Computed values

compound, space group, system, theory, remark, result, observed
Sc2Co3Si, P63/mmc, "neutral Sc vacancy, 36-atom cell, from the pure elements", DFT (r2SCAN), -, formation enthalpy 2.88 eV, -
orthorhombic ordered Cd0.5Zn0.5S0.5Se0.5, Pmn21, "chlorine replacing selenium, sublattice concentration 1/8", hybrid DFT (HSE06), -, calculated widest band gap in the vicinity of the Fermi level 2.166 eV; calculated energy of the lowest unoccupied state relative to the highest occupied state 0.000 eV, "Cd0.5Zn0.5S0.5Se0.5 (wurtzite, P63mc): band gap = 2.43 eV (film, 300 K, optical transmission)"
BaGe6, P21/m, "neutral B interstitial, 28-atom cell, Ba-rich", rev-vdW-DF2, doubtful: it includes the strain energy of another functional's geometry, formation enthalpy 2.16 eV, -
Ti3Pt2NiSi3, P3m1, -, MS-PBEl, doubtful: it includes the strain energy of another functional's geometry, formation enthalpy -0.88 eV atom⁻¹, -
hexagonal Y6FeSn2, P-62m, "(10-10) face, 7.0-Å-thick slab", vdW-DF2, -, "near-Fermi-level density of states (DOS, window half-width ≈ 0.2 eV) 1.069 states/eV per atom; spin polarization P close to the Fermi level -0.92 %; highest spin moment of any atom 1.295 μB", -
In2CoNiSb2, -, "(11-20)-oriented slab, ≈9-Å-thick layer, film plane {110} in the underlying cubic frame, outermost Co exchanged for Cu", DFT (r2SCAN), -, "near-Fermi-level density of states (DOS, window half-width ≈ 0.2 eV) 0.345 states/eV per atom", -
cubic Ti2Ni, Fd-3m, "magnesium replacing titanium (14-fold site), sublattice concentration 1/16", DFT-PBEsol, -, energy of substitution 0.26 eV, -
Co4Ni3, P63/m, "neutral Co vacancy (next to 9 Co and 3 Ni), 28-atom cell, Ni-rich", MACE-MPA-0 (machine-learned potential), -, formation enthalpy 1.68 eV, -
orthorhombic ordered FrBr0.8I0.2, Immm, -, PET-MAD-S 1.6+D3(BJ) (machine-learned potential), doubtful: it relaxed to a cell whose proportions differ from the given one's by over 8%; without LO-TO splitting, maximum zone-center phonon frequency (no LO-TO splitting) 79 cm-1, -
rhombohedral KBiSTe, R3m, -, DFT (LDA), -, conduction-band effective mass 0.16 m₀, -
hexagonal Hf4ZnAlN2, P-6m2, "(11-20) face, 6.4-Å-thick slab", AM05, -, "near-Fermi-level density of states (DOS, window half-width ≈ 0.2 eV) 0.559 states/eV per atom", -
monoclinic Be2Si2NAs3, C2, -, DFT (r2SCAN), -, a-axis lattice constant 11.02 Å; b-axis lattice constant 5.055 Å; unit cell dimension c 5.024 Å; ρ 4.157 g cm⁻³; mean nearest-neighbor separation 1.982 Å; average distance from N to its 4 nearest neighbors 1.806 Å, -
monoclinic Cd2V2O7, C2/m, -, hybrid DFT (HSE06), -, calculated band-gap energy 4.10 eV, -
LaTaGe, P4/nmm, -, HSEsol, -, "near-Fermi-level density of states (DOS, window half-width ≈ 0.2 eV) 0.587 states/eV per atom", -
orthorhombic Au3Cu2, Immm, -, SevenNet-0 (machine-learned potential), doubtful: it relaxed to a cell whose proportions differ from the given one's by over 8%, G_VRH 18.82 GPa; Young's modulus (Voigt–Reuss–Hill average) 53.91 GPa; polycrystalline Poisson's ratio ν (Hill average) 0.432; polycrystalline longitudinal sound velocity 3.228 km s⁻¹; shear sound speed (polycrystalline) 1.114 km s⁻¹; Debye temperature (elastic) 150.5 K, -
tetragonal ordered In0.5Ga0.5As, P-4m2, -, hybrid DFT (HSE06), -, a-axis lattice constant 4.161 Å; unit cell dimension c 11.84 Å; ρ 5.416 g cm⁻³; mean nearest-neighbor separation 2.537 Å; shortest nearest-neighbor distance 2.489 Å, -